Compound	Space group	System	expt.	Theory	Remark	Result
intermetallic NiAg3	Pm-3m	-	-	LDA	doubtful	density of states within about 0.2 eV of the Fermi level 0.611 states/eV per atom
lead ruthenium niobium oxide Pb2RuNbO6	I4/m	-	-	PBE	-	density of states within about 0.2 eV of the Fermi level 0.337 states/eV per atom; spin polarisation near the Fermi level -87.37 %; largest spin moment on one atom 0.605 μB
titanium tungsten molybdenum silicide Ti2WMoSi4	Pmm2	biaxial ε_∥ = +3%, (001) plane	-	r²SCAN	-	density of states within about 0.2 eV of the Fermi level 0.380 states/eV per atom
ruthenium silicide Ru2Si	P63/mmc	-	-	AM05	-	density of states within about 0.2 eV of the Fermi level 1.412 states/eV per atom; largest spin moment on one atom 0.000 μB
TaTi3Si4	Pmmm	-	-	WC	-	density of states within about 0.2 eV of the Fermi level 0.578 states/eV per atom
Cs2CuF4	I4/mmm	-	-	PBE	doubtful: the cells may be in different spin or electronic states, so their differences needn't come from the stated change	density of states within about 0.2 eV of the Fermi level 0.152 states/eV per atom
1T-PtSe2	P-3m1	-	-	r²SCAN	-	density of states within about 0.2 eV of the Fermi level 0.134 states/eV per atom
Ga2NP	P-3m1	under 1.5 GPa pressure	-	PBEsol	-	density of states within about 0.2 eV of the Fermi level 0.299 states/eV per atom
BaGa2H2	P-3m1	+3% uniaxial strain along [0001]	-	LDA	-	density of states within about 0.2 eV of the Fermi level 0.074 states/eV per atom
iron iodide FeI2	-	sheet	-	WC	-	density of states within about 0.2 eV of the Fermi level 1.032 states/eV per atom; spin polarisation near the Fermi level -99.86 %; mean in-plane Young's modulus of the sheet 36.56 N/m; largest spin moment on one atom 3.484 μB
La2NiSiS6	P4/mmm	-	-	PBE	-	density of states within about 0.2 eV of the Fermi level 0.298 states/eV per atom
NbTiN2	P4/mmm	on the lattice of HfTiN2	-	LDA	-	density of states within about 0.2 eV of the Fermi level 0.476 states/eV per atom; mean Fermi velocity 7.688 10⁵ m/s
vanadium molybdenum oxide VMoO5	Amm2	-	VMoO5 (P4/n): ordered moment = 0.41 μB (for V, 2 K, neutron powder diffraction)	PBEsol	-	density of states within about 0.2 eV of the Fermi level 0.367 states/eV per atom; spin polarisation near the Fermi level 57.68 %; largest spin moment on one atom 0.480 μB
tantalum niobium nitride TaNbN2	P-6m2	biaxial ε_∥ = +1%, (0001) plane	-	LDA	-	density of states within about 0.2 eV of the Fermi level 0.206 states/eV per atom; mean Fermi velocity 4.492 10⁵ m/s
VWS3Se	P3m1	-	-	TPSS	-	density of states within about 0.2 eV of the Fermi level 0.211 states/eV per atom; spin polarisation near the Fermi level -34.15 %; largest spin moment on one atom 0.770 μB
PbZnSSe	P-6m2	-	-	LDA	doubtful	density of states within about 0.2 eV of the Fermi level 0.269 states/eV per atom
vanadium niobium carbide VNbC2	P-6m2	-	-	PBEsol	-	density of states within about 0.2 eV of the Fermi level 0.844 states/eV per atom; mean Fermi velocity 2.868 10⁵ m/s; spin polarisation near the Fermi level 0.77 %; largest spin moment on one atom 0.374 μB
lanthanum vanadium oxide LaVO3	R-3c	[11-20]–[1-100] shear strain: +1.5%	unstrained LaVO3 (phase not stated): ordered moment = 1.31 μB (for V, 4.2 K)	PBEsol	-	density of states within about 0.2 eV of the Fermi level 0.562 states/eV per atom; spin polarisation near the Fermi level 94.11 %; largest spin moment on one atom 1.713 μB
Nb3Mo3PtAl	R3	+2% uniaxial strain along [0001]	-	RPBE+SOC	-	density of states within about 0.2 eV of the Fermi level 1.226 states/eV per atom
Ni4GeSi3	R3	biaxial ε_∥ = +1%, (0001) plane	-	PBEsol	-	density of states within about 0.2 eV of the Fermi level 0.342 states/eV per atom; energy relative to the unstrained cell 1.778 meV/atom; mean in-plane stress, positive in tension 2.484 GPa
Ta5NbN3	Cm	-	-	r²SCAN	-	density of states within about 0.2 eV of the Fermi level 0.333 states/eV per atom
NbNi3	Pmmn	-	-	PBEsol	-	density of states within about 0.2 eV of the Fermi level 0.646 states/eV per atom
intermetallic Sc2V2NiCu	P4/mmm	-	-	r²SCAN	-	density of states within about 0.2 eV of the Fermi level 0.854 states/eV per atom
strontium cobalt tungsten oxide Sr2CoWO6	Fm-3m	-	Sr2CoWO6 (P21/c): ordered moment = 2.35 μB (powder, for Co, 4 K, neutron diffraction)	LDA	-	density of states within about 0.2 eV of the Fermi level 0.420 states/eV per atom; spin polarisation near the Fermi level -97.94 %; largest spin moment on one atom 2.522 μB
iridium platinum silicide IrPt3Si4	Pm	[001]–[010] shear strain: +1.5%	-	PBE	-	density of states within about 0.2 eV of the Fermi level 0.246 states/eV per atom; energy relative to the unstrained cell 1.090 meV/atom; shear stress 1.538 GPa
intermetallic Co3Pt2Ni3	P-4m2	biaxial ε_∥ = +0.8%, (001) plane	-	LDA	-	density of states within about 0.2 eV of the Fermi level 1.316 states/eV per atom; spin polarisation near the Fermi level -52.31 %; largest spin moment on one atom 1.630 μB; energy relative to the unstrained cell 1.181 meV/atom; mean in-plane stress, positive in tension 2.186 GPa
AlB2-type ZrB2	P6/mmm	-	-	PBE	-	density of states within about 0.2 eV of the Fermi level 0.103 states/eV per atom
intermetallic LiNi2Sn	Fm-3m	biaxial ε_∥ = +2%, (110) plane	-	PBE	-	density of states within about 0.2 eV of the Fermi level 0.647 states/eV per atom; mean Fermi velocity 5.094 10⁵ m/s; energy relative to the unstrained cell 6.033 meV/atom; mean in-plane stress, positive in tension 3.551 GPa
MnGa2SiO6	P-6m2	under 6 GPa pressure	-	PBEsol	-	density of states within about 0.2 eV of the Fermi level 0.201 states/eV per atom; spin polarisation near the Fermi level -2.10 %; largest spin moment on one atom 3.725 μB
hcp La	P63/mmc	+1.6% biaxial strain in the (0001) plane, other dimensions held	-	r²SCAN	-	density of states within about 0.2 eV of the Fermi level 1.957 states/eV per atom; mean Fermi velocity 3.448 10⁵ m/s; energy relative to the unstrained cell 3.860 meV/atom; mean in-plane stress, positive in tension 0.909 GPa
SbTe3	R3m	under 4 GPa pressure	-	PBE+D3	-	density of states within about 0.2 eV of the Fermi level 0.606 states/eV per atom; mean Fermi velocity 8.004 10⁵ m/s
hafnium zirconium titanium nitride Hf2ZrTi2N5	I4/mmm	-	-	PBE	-	density of states within about 0.2 eV of the Fermi level 0.382 states/eV per atom